{"formula": "ordered Sn0.5Ge0.25Si0.25", "sg": "C2, #5", "xc": "LDA", "enthalpy of formation [eV atom⁻¹]": 0.07}
{"formula": "W5Nb3", "sg": "P-4m2, #115", "xc": "GGA-PBEsol", "remark": "doubtful", "electronic DOS in a window of about ±0.2 eV centered on the Fermi energy [states/eV per atom]": 0.816}
{"formula": "Zr2TiCu", "sg": "P4/mmm, #123", "case": "+2% (100) biaxial strain", "xc": "GGA-PBEsol", "frequency of the lowest Γ-point optical mode (negative values denote imaginary frequencies) [cm^-1]": 109.3}
{"formula": "Ca2RhAuN", "sg": "P4/mmm, #123", "xc": "HSE", "volume [Å^3/atom]": 19.1}
{"formula": "Ti2Sn", "sg": "I4/mmm, #139", "xc": "HSE", "frequency of the lowest Γ-point optical mode (negative values denote imaginary frequencies) [cm^-1]": 192.5}
{"formula": "Cu2ZnPbO4", "sg": "C2/m, #12", "xc": "r²SCAN", "average Pb-site bond length (6 nearest neighbors) [Å]": 2.211}
{"formula": "Lu3AlC2F4", "sg": "Cm, #8", "xc": "LC-ωPBE", "theoretical band gap E_g [eV]": 7.00}
{"formula": "W2IrRu", "sg": "P4/mmm", "xc": "HSE", "electronic DOS in a window of about ±0.2 eV centered on the Fermi energy [states/eV per atom]": 0.549, "⟨v_F⟩ [10⁵ m/s]": 7.297, "modulus of rigidity (Hill average) [GPa]": 176.2, "Young's modulus (Voigt–Reuss–Hill average) [GPa]": 454.0, "C11 [GPa]": 684.1, "C12 [GPa]": 123.0}
{"formula": "MoMn2Al", "sg": "Fm-3m, #225", "xc": "LDA", "net magnetization [μB per atom]": 0.26}
{"formula": "Mg2CoZn2Hg", "sg": "C2/m, #12", "case": "at the lattice parameters of Mg2CoZn2Cu", "xc": "r²SCAN", "frequency of the lowest Γ-point optical mode (negative values denote imaginary frequencies) [cm^-1]": 36.24}
{"formula": "AgNi2AlO4", "sg": "I-42m, #121", "case": "+1.2% (110) biaxial strain", "xc": "r2SCAN+rVV10", "maximum site-projected spin moment [μB]": 1.624, "ΔE vs. the undeformed cell [meV/atom]": -43.95, "average of the two in-plane principal stresses (tension taken as positive) [GPa]": -3.740}
{"formula": "Ga2Al3PBi4", "sg": "R3m", "xc": "PET-OMat-S (machine-learned potential)", "bulk elastic modulus [GPa]": 41}
{"formula": "Mn2CoPt9", "sg": "P-3m1", "xc": "PBEsol+DMFT", "remark": "not the ground state", "maximum PM-phase persistent d-shell moment [μB]": 3.926, "largest instantaneous d-shell magnetic moment [μB]": 4.038}
{"formula": "KCaP", "sg": "P4/nmm, #129", "xc": "PET-MAD-S 1.6 (machine-learned potential)", "volume [Å^3/atom]": 27.0}
{"formula": "Y3NiAl5", "sg": "P-62m, #189", "xc": "GGA-PBEsol", "volume [Å^3/atom]": 19.6}
{"formula": "Y3HfZn4", "sg": "P4/mmm, #123", "xc": "MACE-MPA-0 (machine-learned potential)", "C44 [GPa]": 43.69, "VRH Poisson's ratio": 0.290, "isotropic aggregate V_P [km s⁻¹]": 3.730, "transverse sound velocity v_t of the polycrystalline aggregate [km s⁻¹]": 2.028, "Debye temperature Θ_D from the average sound velocity [K]": 242.4}
{"formula": "ScRhPdCd", "sg": "F-43m, #216", "case": "at the lattice parameters of ScRhNiCd", "xc": "PET-OMat-S (machine-learned potential)", "frequency of the lowest Γ-point optical mode (negative values denote imaginary frequencies) [cm^-1]": 152.3}
{"formula": "InAl4BAs6", "sg": "P3m1", "xc": "LDA+SOC", "remark": "doubtful: so small a gap may close between the k-points", "theoretical band gap E_g [eV]": 0.10}
{"formula": "YBiOS2", "sg": "Ima2, #46", "xc": "GGA-PBEsol", "static k value": 59.1}
{"formula": "Rb2SiGeH6", "sg": "Pm", "xc": "GGA-PBEsol", "remark": "without LO-TO splitting", "highest phonon wavenumber at q = 0 (without LO–TO splitting) [cm^-1]": 1863}
{"formula": "ZrMo2Te6", "sg": "P-31m, #162", "xc": "r2SCAN+rVV10", "electronic DOS in a window of about ±0.2 eV centered on the Fermi energy [states/eV per atom]": 0.508}
{"formula": "Y2ScInN4", "sg": "P4/mmm", "case": "-1.5% biaxial strain in the (001) plane", "xc": "M06-2X", "theoretical band gap E_g [eV]": 4.11}
{"formula": "fergusonite LaNbO4", "sg": "C2/c", "xc": "GGA-PBEsol", "lattice parameter a [Å]": 7.234, "b [Å]": 11.40, "cell length c [Å]": 5.148, "mass density [g/cm³]": 6.046, "average nearest-neighbour interatomic distance [Å]": 1.974, "β (conventional cell) [degrees]": 130.1, "experiment": "a = 7.358, b = 11.538, c = 5.213 Å (single crystal, single-crystal X-ray diffraction, on the paper's own axes), density 5.906 g/cm³ (monoclinic, powder, X-ray density, XRD unit cell)"}
{"formula": "Na4GaCl5", "sg": "C2/m", "xc": "GGA-PBEsol", "transverse sound velocity v_t of the polycrystalline aggregate [km s⁻¹]": 2.311, "Debye temperature Θ_D from the average sound velocity [K]": 270.0}
{"formula": "InScB2Sb4", "sg": "I-42m", "xc": "HSE", "remark": "doubtful", "theoretical band gap E_g [eV]": 0.26}
{"formula": "Hf3FeRh2", "sg": "P4/mmm, #123", "xc": "LAK", "remark": "doubtful: it includes the strain energy of another functional's geometry", "enthalpy of formation [eV atom⁻¹]": -0.59}
{"formula": "ordered In0.25Al0.75As0.25Sb0.75", "sg": "Cm, #8", "xc": "GGA-PBEsol", "CBM effective mass [m_0]": 0.08}
{"formula": "ordered Zr0.25Ti0.75", "sg": "Cmcm, #63", "xc": "GGA-PBEsol", "electronic DOS in a window of about ±0.2 eV centered on the Fermi energy [states/eV per atom]": 1.214}
{"formula": "TaNb3Mo3Pt", "sg": "Pmmm, #47", "xc": "r²SCAN", "volume [Å^3/atom]": 16.7}
{"formula": "Ni9CdIn2", "sg": "P-3m1, #164", "xc": "GGA-PBEsol", "transverse sound velocity v_t of the polycrystalline aggregate [km s⁻¹]": 2.704, "Debye temperature Θ_D from the average sound velocity [K]": 389.2}
{"formula": "trigonal BaSi2", "sg": "P-3m1", "case": "at 6 GPa", "xc": "LDA", "volume [Å^3/atom]": 22.0, "experiment": "BaSi2 (P-3m1) at ambient pressure: volume 25.20 Å³/atom (diffraction)"}
{"formula": "Ag2HgSiSTe3", "sg": "Cm, #8", "xc": "PBEsol+D3(BJ)", "volume [Å^3/atom]": 26.6}